Simulation summary

orthorhombic antiperovskite Ca3SiO (space group #62), -1.5% [100] uniaxial strain by vdW-DF2 => elastic strain energy 1.583 meV/atom, uniaxial stress (tension positive) -1.520 GPa
hexagonal intermetallic Zr2FeIn3 (space group #194) by LDA+SOC (remark: not the ground state) => average DOS within approximately ±0.4 eV of the Fermi level 1.125 states/eV per atom, maximum on-site orbital magnetic moment (absolute value) 0.107 μB
tetragonal cadmium mercury oxide (CdHgO2) (space group #129) by LDA => ΔH_f -0.85 eV per atom
monoclinic La4AlSiNO8 (space group #14) by HSE06 => computed energy gap 5.00 eV
tetragonal intermetallic ScHgIn2 (space group #123) by r²SCAN => average DOS within approximately ±0.2 eV of the Fermi level 0.346 states/eV per atom, ⟨v_F⟩ 8.148 10⁵ m/s
monoclinic intermetallic Fe3Co2PdNi6 (space group #6) by PBEsol => volumetric mass density 9.377 g/cm³, avg. NN distance r_NN 2.439 Å, unit-cell parameter a 5.018 Å, b-axis lattice constant 3.481 Å, unit-cell edge length c 7.937 Å, angle β between the conventional lattice vectors a and c 108.1 °
InAlCl6 (space group C2), +1.5% uniaxial strain along [100], other dimensions held by LDA => computed energy gap 3.50 eV
tetragonal intermetallic Nb8Mn (space group #139) by GFN1-xTB (tight binding) => wavenumber of the lowest-lying optical phonon at the Brillouin zone centre (negative if imaginary) 61.60 cm⁻¹
cubic tungsten dioxide (space group #225) by rev-vdW-DF2 => V/N 10.0 Å3/atom [lab value: WO2 (P21/c): volume 11.09 Å³/atom (diffraction)]
cubic intermetallic MgAu2Al (space group #225) by r²SCAN => VRH Poisson's ratio 0.378, polycrystalline longitudinal sound velocity 3.765 km s⁻¹, isotropic aggregate V_S 1.667 km s⁻¹, Θ_D (elastic) 219.5 K
monoclinic manganese tin sulfide (MnSnS3) (space group #11), alternating spin-up and spin-down (010) planes by r²SCAN+rVV10 (remark: doubtful: it includes the strain energy of another functional's geometry) => energy relative to the FM-initialized state -34.20 meV per Mn atom
orthorhombic magnesium lead zinc telluride (MgPb2ZnTe4) (space group #25) by r²SCAN => ΔH_f -0.48 eV per atom
monoclinic Cu2ZnGeS2Te2 (space group #5), (001) in-plane biaxial strain of +1.2% by HSEsol+SOC => computed E_g^dir 0.920 eV
C16H10CdN4O2 (space group P-1) by HSE06+D3(BJ) => computed energy gap 3.45 eV
hexagonal Ga2Br3I3 (space group #174), at 3 GPa by LDA => V/N 29.1 Å3/atom
cubic intermetallic ZrRuCoGa (space group #216) by PBEsol => VRH Poisson's ratio 0.306, polycrystalline longitudinal sound velocity 5.844 km s⁻¹, isotropic aggregate V_S 3.091 km s⁻¹, Θ_D (elastic) 424.4 K, ⟨v_F⟩ 3.468 10⁵ m/s